{"compound": "cinnabar-type HgTe", "measured": "HgTe (F-43m): volume 34.01 Å³/atom (diffraction)", "method": "LDA", "cell volume per atom [Å3/atom]": 28.6}
{"compound": "SrCa₂F₆", "space_group": "P3̄1m", "method": "vdW-DF-cx", "cell volume per atom [Å3/atom]": 16.6}